[r2SCAN+rVV10] δ-MoN (space group P63mc, No. 186), substitutional Sn impurity at the Mo site (site 2 of 2), 1 out of 16: energy of substitution = 4.94 eV
[vdW-DF] 3R-WS2 (space group R3m), sheet, 2 layers: theoretical energy band gap = 1.30 eV [experiment: WS2 (R3m): optical gap 2.0 eV (nanostructure, 1 layer, 295 K, photoluminescence)]
[r2SCAN meta-GGA] SnGeN2 (space group Ima2, No. 46), substitutional Al impurity at the Sn site, 1 out of 8: energy of substitution = -0.97 eV
[GGA-PBEsol] ZrSnSiGeO8 (space group Pmmm): E_f = -2.29 eV/atom
[SevenNet-0 (machine-learned potential)] ZrWMo2Si4 (space group Pmm2), Ag substituting for W, 1 in 4: energy of substitution = 1.40 eV
[GGA-PBE] AuCu3Sn4(10-10) slab (space group P-3m1, No. 164), 3.7 Å thin film: average nearest-neighbor distance = 2.614 Å, slab thickness d between the centres of the outermost atoms = 2.160 Å, shortest nearest-neighbor distance = 2.561 Å
[revTPSS] InGaAlSb3 (space group P3m1) (remark: doubtful: it includes the strain energy of another functional's geometry): E_f = -0.05 eV/atom
[DFT-LDA] GaAl2P3(11-20) slab (space group P3m1, No. 156), 9.6 Å thin film: conduction band minimum below the vacuum level = 4.86 eV
[PET-MAD-S 1.6+D3(BJ) (machine-learned potential)] zinc-blende HgSe (space group F-43m, No. 216): V/N = 29.3 Å³ per atom [experiment: volume 28.15 Å³/atom (diffraction)]
[PBE+D3(BJ)] MoWS4 (space group C2/m, No. 12), two-dimensional (2D) nanosheet, thickness of 2 layers: ionization potential = 5.34 eV
[r2SCAN meta-GGA] W4MoN5 (space group P-6m2, No. 187), neutral Mo vacancy, periodic cell with 40 atoms: mean outward relaxation of the nearest neighbours around the defect = -0.002 Å, largest host-atom relaxation distance = 0.141 Å
[PBE+D3(BJ)] CrO3 (space group Ama2), Mo substituting for Cr, 1 in 8: unit cell dimension a = 5.810 Å, unit-cell edge length b = 8.527 Å, c-axis length = 4.786 Å, mean distance between the dopant and its 4 nearest neighbours = 1.790 Å, per-atom volume change ΔV/V0 = 0.666 %
[GGA-PBEsol] Cu4Al (space group R-3m, No. 166): V/N = 12.1 Å³ per atom
[GGA-PBEsol] CoNiGe2 (space group Pmn21, No. 31), neutral Co vacancy, periodic cell with 32 atoms: electronic DOS in a window of about ±0.4 eV centered on the Fermi energy = 0.432 states/eV per atom
[PET-OMat-S (machine-learned potential)] LaCe7 (space group Fm-3m, No. 225): E_f = 0.04 eV/atom
[GGA-PBE] Pb3Ti2SnO9 (space group Pm, No. 6), neutral Pb vacancy (site 3 of 3), periodic cell with 30 atoms: theoretical maximum gap around the Fermi energy = 1.450 eV, theoretical gap between the highest occupied and lowest unoccupied levels = 0.538 eV
[GGA-PBE] PtPdSi(100) slab (space group I-4m2, No. 119), 4.1 Å thin film (remark: doubtful): specific surface energy = 1.28 J m-2
[HSE06@PBE] ZnSnO3(100) slab (space group C2/m, No. 12), 19.0 Å thin film: theoretical Eg (direct) = 2.259 eV [experiment: bulk ZnSnO3 (R-3): optical gap 3.7 eV (at an unstated temperature, by optical absorption)]
[EAM (force field)] CoNiAl2 (space group P21, No. 4): V/N = 11.7 Å³ per atom
[r2SCAN+rVV10] WVS4 (space group Amm2, No. 38), neutral vanadium-on-W antisite, 24-atom supercell at -3% (10-10) epitaxial strain: electronic DOS in a window of about ±0.4 eV centered on the Fermi energy = 0.283 states/eV per atom, spin polarization P close to the Fermi level = -25.28 %, net spin magnetization integrated over the cell = 3.707 Bohr magnetons, largest local spin magnetic moment μ_spin = 0.817 Bohr magnetons
[PBE+D3(BJ)] InN (space group F-43m), neutral In vacancy, 32-atom cell, In-rich (remark: doubtful: it includes the strain energy of another functional's geometry): formation energy = 6.37 eV
[GGA-PBEsol] TaTiC2(110) slab (space group P4/mmm, No. 123), 6.6 Å thin film: theoretical energy band gap = 0.00 eV
[rSCAN] GeSiCSn (space group R3m), In substituting for Si, 1 in 7: electronic DOS in a window of about ±0.4 eV centered on the Fermi energy = 0.112 states/eV per atom
[DFT-LDA] HfTaB2(110) slab (space group P4/mmm, No. 123), 9.3 Å thin film (remark: doubtful: it includes the strain energy of another functional's geometry): specific surface energy = 2.68 J m-2